Q: What does PBE give for trigonal Al1 In2 P3 [P3m1, no. 156] (uniaxial strain ∥ [0001]: -0.8%)?
A: The volume is 24 Å³ per atom.

Q: What does MACE-MPA-0 (machine-learned potential) give for orthorhombic ordered NiGe0.5Si0.5 [Pmc21, no. 26] (uniaxial strain ∥ [001]: +1%)?
A: The volume is 13 Å³ per atom.

Q: What does SevenNet-l3i5 (machine-learned potential) give for monoclinic ordered CdS0.75Se0.25 [C2/m, no. 12]?
A: The volume is 22 Å³ per atom.

Task: estimate the MACE-MPA-0 (machine-learned potential) result for tetragonal Ir1 Ni3 Ti4 [P4/mmm, no. 123].
Answer: volume 14 Å³ per atom

Task: estimate the PBE result for Ca6PAsCl6 [P4/mmm].
Answer: volume 27 Å³ per atom

Task: estimate the PET-OMAD-S (machine-learned potential) result for monoclinic ordered Sn0.375Ge0.625 [Pm, no. 6].
Answer: volume 27 Å³ per atom

Q: What does PET-OMAD-S+D3(BJ) (machine-learned potential) give for GeSi2N4 [Pm] (-2% uniaxial strain along [001])?
A: The volume is 11 Å³ per atom.

Task: estimate the PBEsol result for orthorhombic Cr1 O2 [Pnma, no. 62] (spin-paired calculation).
Answer: volume 10 Å³ per atom
Measurements on Cr1 O2 (P42/mnm) find a volume of 9.50 Å³/atom (diffraction).

Q: What does SevenNet-0 (machine-learned potential) give for trigonal F6 Fe1 Li1 Na2 [P-3m1, no. 164]?
A: The volume is 14 Å³ per atom.

Task: estimate the MACE-MPA-0 (machine-learned potential) result for hexagonal O6 Ti1 Y3 [P-62m, no. 189] (under biaxial strain of +1% in the (0001) plane).
Answer: volume 18 Å³ per atom

Task: estimate the PET-OMat-S (machine-learned potential) result for anhydrite (CaSO4) [Cmcm].
Answer: volume 13 Å³ per atom
In experiments on it, the volume is 12.72 Å³/atom (diffraction).

Q: What does r2SCAN+SOC give for cubic Ba1 Ca1 O6 Ti2 [Fm-3m, no. 225] (under biaxial strain of -0.75% in the (111) plane)?
A: The volume is 12 Å³ per atom.

Q: What does MACE-MPA-0 (machine-learned potential) give for Ga7AlAs8 [Pm]?
A: The volume is 24 Å³ per atom.

Task: estimate the PBE result for L10 NiFe [P4/mmm, no. 123].
Answer: volume 11 Å³ per atom
Experimentally, NiFe (P4/mmm) has a volume of 11.49 Å³/atom (diffraction).

Q: What does GFN1-xTB (tight binding) give for rhombohedral ordered Ge0.75Si0.25 [R3m, no. 160] (under biaxial strain of -2.25% in the (0001) plane)?
A: The volume is 23 Å³ per atom.

Task: estimate the vdW-DF-cx result for trigonal Nb1 S4 W1 [P-3m1, no. 164].
Answer: volume 18 Å³ per atom